First-principles data

[HSE06+D3] C₁₄H₁₂N₂O₄ [#2], under biaxial strain of +1.6% in the (001) plane, other dimensions fixed (remark: doubtful): me* = 3.04 m_0
[HSE06] Pb2SeTe, sheet, on the lattice of Sn2SeTe: calculated band gap Eg = 1.08 eV
[r2SCAN] In2SSe2 [I41md], at 2 GPa: mean atomic volume = 31.0 A^3/atom
[r2SCAN] chalcopyrite CGSe: mean atomic volume = 21.8 A^3/atom; vs observed: volume 21.76 Å³/atom (293 K, diffraction)